First-principles data

MS-B86bl gives TaPt2Pd (space group Pmmn) (+1.6% equibiaxial strain in (001), other strain components zero) a density of states within about 0.2 eV of the Fermi energy of 0.462 states/eV per atom. r2SCAN gives Al2CuAgO4 (space group P-6m2) (remark: doubtful) a hole effective mass (harmonic mean over directions) of 6.455 mₑ. HSE06 predicts that Hf4MnFe3 (space group P4/mmm) has a computed E_gap of 0.00 eV. r2SCAN gives Y2Zn2Cu (space group C2/m) a Debye temperature Θ_D from the average sound velocity of 258.9 K. r2SCAN predicts that VAu2 (space group Cmcm) (+1.2% biaxial strain in the (010) plane) has a density of states within about 0.4 eV of the Fermi energy of 0.550 states/eV per atom. When TeO2 (Pbca) is measured, the volume is 15.36 Å³/atom (diffraction). HSE06+D3 predicts that β-TeO2 (space group Pbca) has a mean atomic volume of 15.7 Å³/atom. PBEsol gives Ti5WV4 (space group P4/mmm) (under 4 GPa pressure) a C33 of 210.9 GPa, a C44 of 25.08 GPa, a Poisson's ratio ν_H in the Hill approximation of 0.422, a longitudinal acoustic velocity (polycrystalline average) of 5.392 km s⁻¹, a transverse elastic wave velocity in the polycrystal of 1.984 km s⁻¹ and a Debye temperature Θ_D from the average sound velocity of 275.2 K. r²SCAN+D4 gives BiAsSe3 (space group R3m) a hole effective mass (harmonic mean over directions) of 0.916 mₑ. rMS-RPBEl gives Cd3GeTe4 (space group Pm-3m) a density of states within about 0.2 eV of the Fermi energy of 0.339 states/eV per atom. PBEsol gives LuZnF5 (space group C2/c) a computed E_gap of 4.81 eV. PBEsol gives Cd3HgSe4 (space group Pmm2) a mean atomic volume of 28.4 Å³/atom. DD-PBE0 gives CuPN2 (space group I-42d) (+0.8% biaxial strain in the (100) plane) a computed minimum vertical band gap of 3.553 eV. r2SCAN gives AgCuZnSiS4 (space group I-4) a hole effective mass (harmonic mean over directions) of 0.594 mₑ. OFR2 predicts that Hf3Ru4Zn (space group R-3m) (biaxial ε_∥ = +3%, (0001) plane) has a density of states within about 0.2 eV of the Fermi energy of 0.474 states/eV per atom. PBEsol predicts that CaCrCoC2 (space group I-4m2) (uud state) has a computed E_gap of 0.00 eV. r2SCAN predicts that Ca2LiGe3Al4 (space group P-4m2) has a formation energy of -0.28 eV/atom. MACE-MPA-0 (machine-learned potential) predicts that PbLa2Nb2O9 (space group I4/mmm) (remark: without LO-TO splitting) has a highest Γ-point phonon frequency of 790 cm-1. PBEsol gives Sn3Ge3SeS3Te2 (space group P1) (50% unlike-species pairs, P1 ordering) a crystallographic density D_x of 5.730 g/cm³, an average nearest-neighbour interatomic distance of 2.678 angstrom, a cell length a of 8.110 angstrom, a cell parameter along the b axis of 8.234 angstrom and a lattice constant c of 9.183 angstrom. r2SCAN predicts that Ru2CoNi2Al3 (space group R3m) has a mean atomic volume of 12.4 Å³/atom. PBEsol+SOC predicts that Y3Ni2MnAl3 (space group P-62m) has a density of states within about 0.2 eV of the Fermi energy of 0.748 states/eV per atom, a largest on-site spin moment of 2.559 Bohr magnetons and a magnitude of the largest atomic orbital magnetic moment of 0.017 Bohr magnetons. r²SCAN+D3(BJ)-ATM predicts that Ti2Pd2GeSi (space group Pmc21) (remark: doubtful: it includes the strain energy of another functional's geometry) has a formation energy of -0.83 eV/atom. PBEsol predicts that MoPt3 (space group P6_3/mmc) has a mean atomic volume of 15.0 Å³/atom. r2SCAN predicts that AsSe2 (space group R-3m) has a density of states within about 0.2 eV of the Fermi energy of 0.512 states/eV per atom. Experiment gives unstrained SnO (P4/nmm) a volume of 18.13 Å³/atom (296 K, diffraction). CHGNet 0.3.0+D3(BJ) (machine-learned potential) predicts that SnO (space group Pmn2_1) (biaxial ε_∥ = -0.5%, (100) plane) has a mean atomic volume of 18.5 Å³/atom. PBEsol gives AuAg2Te2 (space group C2/m) (biaxial ε_∥ = +2.4%, (010) plane) a cell length a of 11.95 angstrom, a cell parameter along the b axis of 4.885 angstrom, a lattice constant c of 9.409 angstrom, a crystallographic density D_x of 9.277 g/cm³, an average nearest-neighbour interatomic distance of 2.761 angstrom and a minimum first-shell coordination distance d_min of Au of 2.732 angstrom. CHGNet 0.3.0 (machine-learned potential) gives β-cristobalite SiO2 (space group Fd-3m) an energy relative to the P41212 phase of 6.37 meV/atom. vdW-DF-C09 gives TaNbIr6 (space group P-6m2) (biaxial ε_∥ = +1.5%, (0001) plane) a density of states within about 0.2 eV of the Fermi energy of 0.385 states/eV per atom. PBEsol gives Pd3PtNi6 (space group Cm) (Cm order with 41% unlike pairs) a mean atomic volume of 12.3 Å³/atom. PET-OMat-S (machine-learned potential) predicts that AgNi3In (space group P-1) has a bulk elastic modulus of 125 GPa. As measured, SiC (α, P63mc) has an electron mass of 0.6 m_e (averaged effective mass). GFN1-xTB (tight binding) gives 51R-SiC (space group R3m) a conduction-band effective mass of 0.60 mₑ. r2SCAN gives Mo3AgO8 (space group C2/m) (remark: doubtful: it includes the strain energy of another functional's geometry) a formation energy of -1.79 eV/atom. r2SCAN predicts that LaRu2GeSi (space group I4mm) has a density of states within about 0.2 eV of the Fermi energy of 0.407 states/eV per atom.